DFT results

nickel tantalate (space group #12)
functional: TASK
largest spin moment on one atom: 1.761 μB
expt.: NiTa2O6 (tri-rutile, P42/mnm): ordered moment = 1.93 μB (for Ni, 2 K, neutron powder diffraction)

Rb2CrF5 (space group #123)
functional: HSE06
largest spin moment on one atom: 2.559 μB